formula; symmetry; system; theory; result; observed
pre-perovskite PbTiO3; I4/m; -; r2SCAN meta-GGA; volume 14.7 Å^3/atom; volume 14.65 Å³/atom (293 K, diffraction)
PdZrO3; P-1; -; r2SCAN meta-GGA; heat of formation -2.42 eV per atom; -
monoclinic LaCr3As3; C2/c; -; r2SCAN+rVV10; "ρ 6.49 g cm⁻³; energy above the lowest-energy combination of other phases 100 meV atom⁻¹; E_coh 4.18 eV per atom; N(EF) 0.39 per eV per atom"; -
triclinic Cs10Rb2TiPb5Sn3S4; P1; (110)-oriented surface; r2SCAN+rVV10; surface energy 0.19 J/m^2; -
BeInAl2SiN5; Cc; -; HSE06 hybrid DFT; volume 10.3 Å^3/atom; -
triclinic GeS2; P1; -; HSE06 hybrid DFT; heat of formation -0.38 eV per atom; GeS2 (P21/c): formation enthalpy -125 kJ/mol (at 298 K, by fluorine bomb calorimetry)
monoclinic Cu3NbO4; C2/c; -; r2SCAN meta-GGA; volume 13.0 Å^3/atom; -
monoclinic MgGeO3; Cc; -; r2SCAN meta-GGA; "shear modulus of elasticity 45 GPa; Young's modulus E 113 GPa"; -